Simulation summary

HSE run on LiAuO (I4/mmm), on the lattice of LiAgO finished: calculated band gap = 1.99 eV
GGA-PBEsol run on CrFePtNi (P4mm) finished: calculated band gap = 0.00 eV
B3LYP run on InGaAs₂ (P3m1) (remark: doubtful: the run may have ended in a false, metastable or unconverged electronic or spin state) finished: calculated band gap = 0.56 eV [lab value: Ga0.5In0.5As (alloy): band gap = 0.8 eV (polycrystal, 100 K, direct, n = 5e16 to 2.5e18 cm-3, photoconductivity)]
GGA-PBEsol run on PbZnO2 (P4/nmm) finished: calculated band gap = 0.25 eV
GGA-PBEsol run on Cd₅S₂Se₂Te (I-4m2), at 2 gigapascals finished: calculated band gap = 0.45 eV
HSE06@PBE run on SnSi₃O₈ (C2/m), uniaxially strained by -1% along [010] finished: calculated band gap = 5.15 eV
r²SCAN run on CdZnO2 (P3m1), +1% biaxial strain in the (0001) plane finished: calculated band gap = 0.42 eV
HSE06@PBE run on LiNbO₃ (C2/m) finished: calculated band gap = 5.55 eV [lab value: LiNbO3 (R3c): band gap = 4.0 eV (approximate value)]
HSE03 run on Na4SiCO6 (C2) finished: calculated band gap = 4.36 eV
PBE+D3(BJ) run on Ga2TeSe (P-3m1), -0.75% uniaxial strain along [1-100] finished: calculated band gap = 0.43 eV [lab value: GaTe0.5Se0.5 (alloy, monoclinic, C2/m): band gap = 1.8 eV (nanostructure, photoluminescence)]
GGA-PBEsol run on Au₂CuSn₃ (P-3m1), uniaxially strained by +0.75% along [0001] finished: calculated band gap = 0.00 eV
HSE06@PBE run on KAgO (I4/mmm), shear strain of +3% between the [110] and [001] directions finished: calculated band gap = 2.97 eV